compound	space group	case	theory	remark	result	expt.
CoNiSi4	P4/mmm	-0.75% uniaxial strain along [100]	GFN1-xTB (tight binding)	-	energy relative to the unstrained cell 0.294 meV/atom; uniaxial stress, positive in tension -0.831 GPa	-
Au1 Cu1 Sb1	Pmm2, orthorhombic	-1% biaxial strain in the (001) plane	GGA-PBEsol	-	lattice constant a 4.011 Å; lattice constant b 4.168 Å; lattice constant c 6.535 Å; density 11.62 g/cm³; mean distance to the nearest neighbour 2.677 Å; shortest distance from Au to its first shell of neighbours 2.626 Å	-
Hf1 S2 Se2 Sn1	-	two-dimensional crystal, +1% uniaxial strain along a shortest lattice vector	HSEsol	doubtful	electron affinity 6.2 eV	-
zinc-blende tin monocarbide	-	at 4 GPa	GGA-PBE	-	lattice constant a 5.038 Å; density 6.791 g/cm³; mean distance to the nearest neighbour 2.181 Å; shortest distance from C to its first shell of neighbours 2.181 Å; longest distance from C to its first shell of neighbours 2.181 Å; change in volume -3.002 %	-
C1 Si1 Sn2	P-6m2, hexagonal	-	LDA	-	density of states within about 0.2 eV of the Fermi level 0.432 states/eV per atom; mean Fermi velocity 3.890 10⁵ m/s	-
ordered Hf0.5Ti0.5WO4	P2/m, monoclinic	-2.4% biaxial strain in the (001) plane	r²SCAN	-	lattice constant a 4.694 Å; lattice constant b 2.884 Å; lattice constant c 9.920 Å; density 8.930 g/cm³; mean distance to the nearest neighbour 1.980 Å; shortest distance from W to its first shell of neighbours 1.908 Å	-
As2 Ga3 Sb1	I-4m2, tetragonal	-	PBEsol+D3	-	energy of formation -0.2 eV per atom	-
Ag1 In5 Te8	C2, monoclinic	at 1 GPa	GGA-PBEsol	-	longest distance from In to its first shell of neighbours 2.859 Å; change in volume -3.317 %	-
ordered Mg0.5Cd0.5Sn0.5Ge0.5O3	R3, rhombohedral	-3% biaxial strain in the (0001) plane	vdW-DF-cx	-	mean electron mass 0.23 electron masses	-
Se4 Sn1 W1	P-6m2, hexagonal	-	vdW-DF-cx	-	volume 23 Å³ per atom	-
Hf4 Ni4 Si7	I4/mmm, tetragonal	-	GGA-PBE	-	lattice constant a 12.88 Å; lattice constant c 5.105 Å	a = 12.87, c = 5.09 Å (Co4Zr4Ge7 type)
MnCoSe	F-43m	-	GGA-PBEsol	-	density 7.576 g/cm³; mean distance to the nearest neighbour 2.394 Å; lattice constant a 5.530 Å; mean distance from the Se site to its 4 nearest neighbours 2.394 Å	-
Mo2Se3Te	P3m1	+1.6% biaxial strain in the (0001) plane, other dimensions held	LDA	-	hole mass (harmonic mean over directions) 1.067 m_e	-
h-boron nitride	P63/mmc, hexagonal	+1.6% uniaxial strain along [1-100], other dimensions held	r²SCAN	-	computed smallest direct gap 4.104 eV	BN (hexagonal (h-BN), P63/mmc): smallest direct gap = 6.45 eV (film, doped, 300 K, photocurrent excitation spectroscopy)
hcp Au	P63/mmc	-1.6% biaxial strain in the (11-20) plane	PBE+D3	-	density of states within about 0.2 eV of the Fermi level 0.305 states/eV per atom; mean Fermi velocity 12.07 10⁵ m/s; mean in-plane stress, positive in tension -0.772 GPa	-
BiSbBr6	-	sheet	GGA-PBEsol	-	ionization potential 6.7 eV	-